HSEsol predicts that gamma2-Zn13Co has a volume of 13.8 Å³/atom. Experiment gives Zn13Co (C2/m) a volume of 14.32 Å³/atom (diffraction).
LDA predicts that Mg6GeO8 in Fm-3m, no. 225 (under biaxial strain of +1.6% in the (001) plane) has a computed smallest direct gap of 4.175 eV.
LDA gives PNO2H6 in C2/m, no. 12 a density of states within about 0.2 eV of the Fermi level of 0.528 states/eV per atom.
r2SCAN+D3(BJ) predicts that AlB3N2As2 in Pmm2, no. 25 has a computed band gap of 0.19 eV.
PBEsol predicts that K3AsS4 (potassium thioarsenate) in I-43m, no. 217 (remark: without LO-TO splitting) has a top optical phonon of 378 cm-1.
PBEsol gives PbCu3 in R-3m, no. 166 a density of states within about 0.4 eV of the Fermi level of 0.308 states/eV per atom and an energy relative to the Pmmn structure of -32.19 meV/atom.
MS-PBEl gives Bi3NiCo2La9 in P-3m1, no. 164 (+2.4% [1-100] uniaxial strain) (remark: doubtful: the cells may differ in a second way, such as a distortion that only some of them made, so their differences needn't come from the stated change) a density of states within about 0.4 eV of the Fermi level of 0.899 states/eV per atom.
GFN1-xTB (tight binding) gives Si2CN4 in Aea2, no. 41 (under biaxial strain of -1.5% in the (010) plane) a computed band gap of 3.76 eV.
HSE06 gives ordered Mg0.25Cd0.75Po in P-43m, no. 215 a computed smallest direct gap of 0.562 eV.
HSE06 predicts that BiY4S3 in I4/mmm, no. 139 has a volume of 23.7 Å³/atom.
HSE06+D3(BJ) gives PI5 (phosphorus pentaiodide) in P4/nmm, no. 129 (at p = 2 GPa) a computed band gap of 0.00 eV.
OFR2 gives Re7V in P4/mmm, no. 123 (using the VW7 cell parameters) a density of states within about 0.2 eV of the Fermi level of 0.939 states/eV per atom.
r2SCAN+D4+SOC gives C13H10N4Te5 in C2, no. 5 (under biaxial strain of +0.75% in the (010) plane) (remark: doubtful) a mean electron mass of 2.86 m_e.
r2SCAN+D4 gives AgH2OCl in Pmma, no. 51 (remark: doubtful) a hole mass (harmonic mean over directions) of 1.102 m_e.
HSE03 predicts that SrCu2O4 in I41/a has a computed smallest direct gap of 1.978 eV and a median energy of the optical transitions of 4.038 eV.
revTPSS gives Pt3CoCa2 in R-3m, no. 166 (remark: not the ground state) a computed band gap of 0.00 eV.
HSE06 gives In4Hg3CdLa4Mg4 in P-43m, no. 215 a computed band gap of 0.00 eV.
PBEsol gives Mg2Zn5O7 in Imm2 (Imm2 order with 29% unlike pairs) a mean electron mass of 0.21 m_e.
r2SCAN gives K2Ge2Br4ICl in Pm, no. 6 a density of 3.357 g/cm³, a mean distance to the nearest neighbour of 2.647 Å, a lattice constant a of 6.127 Å, a lattice constant b of 7.414 Å, a lattice constant c of 8.048 Å and a β of the conventional cell of 107.4 °.
r2SCAN predicts that ordered ZnP0.5As1.5 in Cmc21, no. 36 (remark: doubtful) has an energy of formation of -0.15 eV/atom.
LAK predicts that MgCdC2O6 in R-3 (on the lattice of MgFeC2O6) has a computed band gap of 5.10 eV.
PBEsol gives MgY2Pd3 in P4/mmm a bulk modulus of 99 GPa.
vdW-DF2 predicts that Pt2V2Se7Te in P3m1, no. 156 (ISPIN = 1) (remark: doubtful: it includes the strain energy of another functional's geometry) has an energy relative to the ferromagnetic start of 307.7 meV per V atom.
PBEsol+SOC gives Ni4VHfSi4 in Cmmm, no. 65 a density of states within about 0.2 eV of the Fermi level of 0.682 states/eV per atom.